crystal & symmetry & system & functional & atomic volume [Å3/atom] & lab value \\
\hline
HfGeN2O & I4mm & - & DFT-r2SCAN & 15.2 & - \\
Rb2KAs & P63/mmc & +1% biaxial strain in the (0001) plane & DFT-r2SCAN & 41.4 & - \\
triclinic C20H20F6O4PS12 & P-1 & at 1.5 GPa & r2SCAN+D3(BJ) & 10.8 & C20H20F6O4PS12 (P-1) at ambient pressure: volume = 12.20 Å³/atom (293 K, diffraction) \\
trigonal ordered Hg0.375Zn0.625S0.875Se0.125 & P3m1 & - & Stillinger-Weber (force field) & 22.1 & - \\
C6H14P4O4Te2 & P-1 & -1.2% biaxial strain in the (001) plane & PET-MAD-S 1.6+D3(BJ) (machine-learned potential) & 13.3 & - \\
cubic InCuRhZr & F-43m & - & DFT-PBEsol & 16.5 & - \\
tetragonal Rb2I3BrF2 & I4mm & - & DFT-PBEsol & 33.5 & - \\
trigonal B3NAs2 & P3m1 & - & DFT-r2SCAN & 11.2 & - \\
orthorhombic ordered In0.5Al3.5NP3 & Pmm2 & uniaxially strained by -2.4% along [010] & GFN1-xTB (tight binding) & 19.8 & - \\
orthorhombic Pt8TaZr & Cmmm & - & DFT-r2SCAN & 16.0 & - \\
orthorhombic Ni7PdPtFe3 & Pmmm & - & DFT-PBEsol & 11.5 & - \\
trigonal MnAs2Se2 & P-3m1 & - & vdW-DF-cx & 21.1 & - \\
In2AlNSb2 & F222 & - & DFT-PBEsol & 21.3 & - \\
tetragonal In2Er2La2O & I4/mmm & - & DFT-HSE06 & 27.2 & - \\
BaMgIn3 & I-4m2 & +1.5% uniaxial strain along [100] & SevenNet-0 (machine-learned potential) & 30.8 & - \\
rhombohedral BiZr6Ti & R-3 & - & r2SCAN+D3(BJ)-ATM & 22.3 & - \\
trigonal CuSrTeO6 & P-31c & - & DFT-r2SCAN & 13.6 & - \\
cubic OsMoTa2 & Fm-3m & (111) plane strained biaxially by +1.5% & BEEF-vdW & 16.8 & - \\
cubic Sc6Mg2O & Fm-3m & at 1.5 GPa & DFT-HSE06 & 20.5 & - \\
NiSiP2 & Ima2 & - & MACE-MPA-0 (machine-learned potential) & 16.9 & - \\
B2 AlIr & - & - & DFT (LDA) & 13.1 & - \\
Os2Sb2TeS & P-1 & -2.4% uniaxial strain along [010] & DFT-r2SCAN & 20.4 & - \\
monoclinic ordered Hf0.5Zr0.5Se1.75Te0.25 & Pm & uniaxially strained by -1.5% along [100] & r2SCAN+D3(BJ) & 25.9 & - \\
tetragonal La2AsN & P4/mmm & - & DFT-r2SCAN & 24.7 & - \\
orthorhombic Ni2Fe2Mn3 & Imm2 & at 10 GPa & MACE-MPA-0 (machine-learned potential) & 10.6 & - \\
orthorhombic AlIn2PAs2 & Imm2 & - & PET-OMat-S (machine-learned potential) & 26.3 & - \\
hexagonal Sn3YN4 & P63/mmc & - & optB88-vdW & 15.2 & - \\
monoclinic Sc6P2SbAs3 & Cm & - & DFT-r2SCAN & 20.7 & - \\
trigonal Cu4Ti3Nb2 & P-3m1 & - & vdW-DF-cx & 14.8 & - \\
monoclinic C20H12F2N4O4 & C2/c & (100) plane strained biaxially by +1% & rVV10 & 10.0 & - \\
B2 PbS & - & at 6 GPa & DFT (LDA) & 20.7 & PbS (Fm-3m) at ambient pressure: volume = 25.91 Å³/atom (150 K, diffraction) \\
orthorhombic Al5Mn3 & Cmmm & (001) plane strained biaxially by +1.5% & PET-OMat-S (machine-learned potential) & 14.0 & - \\